Computed values

When PbSnF8 (I-4) is calculated with r²SCAN+rVV10, the cell volume per atom is 12 Å3/atom.
When Cs2PtF6 (P-3m1) is calculated with PBE0, the cell volume per atom is 20 Å3/atom.
We ran r²SCAN+rVV10 on Sb2Se3 (P2_1/c) and found that its cell volume per atom is 29 Å3/atom. Experiment gives Sb2Se3 (Pnma) a volume of 26.92 Å³/atom (diffraction).
When NbOsP (Pnma) is calculated with DFT-r2SCAN, the cell volume per atom is 14 Å3/atom.
We ran DFT-r2SCAN on SnSi4O(AsO4)6 (R3) and found that its cell volume per atom is 14 Å3/atom.
When La16Cu15HgO15S16F (I-4) is calculated with DFT-HSE06, the cell volume per atom is 17 Å3/atom.
We ran r²SCAN+rVV10 on BiInGeO6 (P312) and found that its cell volume per atom is 12 Å3/atom.
We ran DFT-r2SCAN on KScO2 (R-3m) and found that its cell volume per atom is 14 Å3/atom.
When LiZn2GaO4 (Pmn2_1) is calculated with DFT-r2SCAN, the cell volume per atom is 11 Å3/atom.
We ran DFT-r2SCAN on GeO2 (Pnma) and found that its cell volume per atom is 10 Å3/atom. In the lab, GeO2 (P42/mnm) shows a volume of 9.22 Å³/atom (diffraction).
When A15 Ta3Sb is calculated with r²SCAN+rVV10, the cell volume per atom is 18 Å3/atom. As measured, it has a volume of 18.24 Å³/atom (diffraction).
When RbScO2 (R-3m) is calculated with BEEF-vdW, the cell volume per atom is 15 Å3/atom. Measurements on RbScO2 (P63/mmc) find a volume of 14.63 Å³/atom (diffraction).